Computed values

In3PAs2 in P3m1, (11-20) facet, 8.5 Å film / PBEsol / E_surf 0.6 J m-2
palladium diantimonide (PdSb2) in Pa-3, (001) facet, 12.9 Å film / PBEsol / mean density of states in a window of roughly ±0.2 eV centred on EF 0.314 states/eV per atom
HfTiN2 (hafnium titanium nitride) in P4/nmm, (100) facet, 6.3 Å film / SCAN / work function 3.5 eV
In2SeS in R3m / HSE06@PBE / theoretical E_gap 1.0 eV
sodium metathioborate (NaBS2) in P21/c / PBEsol / shortest interatomic distance d_min 1.785 Å
Ga7AlSb2PAs5 in Pm / PBEsol / heat of formation -0.3 eV atom⁻¹
WMoSe3Te in P3m1, neutral Mo vacancy (next to 6 Se), 36-atom cell, from the pure elements / LDA (remark: doubtful: it includes the strain energy of another functional's geometry) / E_f 5.3 eV
Mo2ReS5Se in Cm, sheet, 2 layers / PBE+D3(BJ) (remark: doubtful) / work function 4.4 eV
intermetallic TaMo2 in Fmmm, (100) facet, 7.9 Å film / PBEsol / E_surf 3.6 J m-2
ZrTiGe2Si2 in C2 / PBE / shortest interatomic distance d_min 2.633 Å
intermetallic ReFe3 in P63/mmc, (0001) facet, 6.0 Å film / r2SCAN (remark: doubtful) / theoretical E_gap 0.0 eV
Sn2Si3Ge5 in Cm, Al substituting for Sn (site 2 of 2), 1 in 6 / r2SCAN / mean density of states in a window of roughly ±0.4 eV centred on EF 0.091 states/eV per atom
ZrNCl in R-3m, S substituting for Cl, 1 in 8 / LDA / theoretical widest band gap in the vicinity of the Fermi level 1.590 eV / theoretical highest occupied to lowest unoccupied eigenvalue gap 0.000 eV; vs observed: undoped ZrNCl (R-3m): band gap = 2.5 eV
InGaAl2O6 (indium gallium aluminum oxide) in Cm / MACE-MPA-0 (machine-learned potential) / atomic volume 11 Å3/atom
β-silicon nitride, neutral Si vacancy, 28-atom cell / r2SCAN / theoretical widest band gap in the vicinity of the Fermi level 3.303 eV / theoretical highest occupied to lowest unoccupied eigenvalue gap 0.000 eV; vs observed: undoped Si3N4 (Fd-3m): band gap = 4.85 eV (powder, soft X-ray emission and absorption)
W4Te3SSe4 in Pm / r2SCAN+rVV10 / ρ 9.046 g cm⁻³ / average distance from each atom to its closest neighbor 2.549 Å / lattice parameter along the a axis 5.816 Å / b-axis lattice constant 3.375 Å / cell length c 13.72 Å / conventional unit cell angle β 91.53 degrees
Ga5AlAs6 (gallium aluminum arsenide) in P1, neutral Al-on-Ga antisite defect (site 3 of 5), 24-atom cell / PBEsol / mean radial displacement of the defect's first coordination shell (positive outward) -0.005 Å / maximum displacement of a host atom from its unrelaxed position 0.006 Å
TiSn3S7Se, sheet / revPBE / E_vac − E_VBM 6.4 eV
HfTiNbN3 in C2, P substituting for N (site 2 of 3), 1 in 15 / r2SCAN / energy of substitution 3.4 eV
NbW3 in Cmmm, (010) surface, 6.7 Å film / PBE / work function 4.8 eV
Ga2PAs in P3m1, neutral interstitial As, 36-atom cell / PBE (remark: doubtful: the moment doesn't fit the electron count, so bands are partly filled on this k-mesh) / theoretical highest occupied to lowest unoccupied eigenvalue gap 0.000 eV
AlInO3 (aluminum indium oxide) in R32 / PBE (remark: doubtful: it includes the strain energy of another functional's geometry) / heat of formation -2.1 eV atom⁻¹
Li4Mn3FeAs4O16 in Pm / HSE06 (remark: not the ground state) / theoretical E_gap 2.5 eV
ScGa2AlO6 (scandium gallium aluminum oxide) in R3 / WC / electron band mass 0.36 m₀